compound; symmetry; system; theory; remark; calculated band gap [eV]; experiment
rhombohedral CNbV; R3m; -; SOGGA; -; 0.00; -
rhombohedral AsAuSi; R3m; uniaxial strain ∥ [11-20]: +1.5%; DD-RSH-CAM; -; 1.18; -
thortveitite-type scandium pyrogermanate; -; -; B3LYP+SOC; -; 6.64; -
Mg5Ag; R32; -; HISS; -; 0.00; -
tetragonal Cu₂LaMg₂; I4/mmm; same cell size and shape as Mg₂LaPt₂; r²SCAN+SOC; -; 0.00; -
monoclinic AsAuO₄; C2/c; -; DFT-HSE06; -; 3.65; -
hexagonal AuGa; P-6m2; -; DFT-HSE06; -; 0.00; AuGa (Pnma): band gap 0 eV (a metal, no gap)
Hf2GaSb3; P-4m2; -; OFR2; -; 0.00; -
Pd10ZnCd; C2/m; -; r²SCAN+SOC; -; 0.00; -
3R-molybdenum diselenide; -; uniaxial strain ∥ [1-100]: +0.5%; DD-RSH-CAM; -; 1.44; MoSe2 (3-layer polytype, R3m): optical gap 1.4 eV (nanostructure, 2 layers, 4 K, photoluminescence)
tetragonal Ag₂MgS₄Si; I-42m; same cell size and shape as MgAg₂GeS₄; DFT-HSE06; -; 2.53; -
SnGe4SiN8; R3m; -; GW (G₀W₀@r²SCAN); -; 2.74; -
MgZn3SSe3; Pmm2; -; GLLB-SC; -; 3.00; -
NaBaAgSnS4; I-4; at 3 GPa; LDA (VWN); -; 1.05; -
tetragonal Ge₂HfO₈Zr; I-4; -; GW (G₀W₀@PBE); -; 5.98; -
monoclinic CoCu₄Ni; P2/m; -; HISS; doubtful: the cell isn't fully relaxed; 0.00; -
AlB4N5; I-4m2; +1% uniaxial strain along [110]; DFT-PBEsol; -; 3.05; -
Hf2GeN4; I-42d; -; r²SCAN+D3(BJ); -; 2.09; -
monoclinic Cd₄MgS₂Se₃; C2; -; evGW0@PBEsol; -; 1.98; -
orthorhombic Cu₂S₂SeSi; Imm2; same cell size and shape as Cu₂GeS₂Se; DFT-r2SCAN; -; 0.39; -
monoclinic BrCl₅N₂Y₄; Cm; -; DFT-HSE06; -; 3.21; -
tetragonal Cu₂MgSc₃; P4/mmm; -; DFT-HSE06; -; 0.00; -
rhombohedral Bi₂Pb₃Se₆; R-3m; -; DD-r²SCANH+SOC; -; 0.34; -
FePt2Hg; P4/mmm; on the lattice of FePt2Zn; PBEsol+SOC; -; 0.00; -
trigonal GeSi₂Sn; P3m1; -3% equibiaxial strain in (10-10); HISS+SOC; -; 0.00; -
B2 rhodium aluminide; -; -; rVV10; -; 0.00; -
orthorhombic MoNiSi₃Zr; Amm2; same cell size and shape as ZrHfNiSi₃; DFT-HSE06; -; 0.00; -
tetragonal Cl₅Fr₂NbSe; I4mm; uniaxial strain ∥ [001]: -3%; r²SCANh; -; 2.56; -
beta-beryllium oxide; -; -; DFT-HSE06; -; 9.14; BeO (P63mc): band gap 10.5 eV
monoclinic Ga₂MgSe₂Te₂; C2; -1% equibiaxial strain in (100); DFT-PBEsol; -; 1.48; -
orthorhombic F₄GeMg; Amm2; -; DFT-r2SCAN; -; 4.37; -
tetragonal HfS₈Si₂Ti; I-4m2; uniaxial strain ∥ [100]: -2.25%; TASK; -; 1.37; -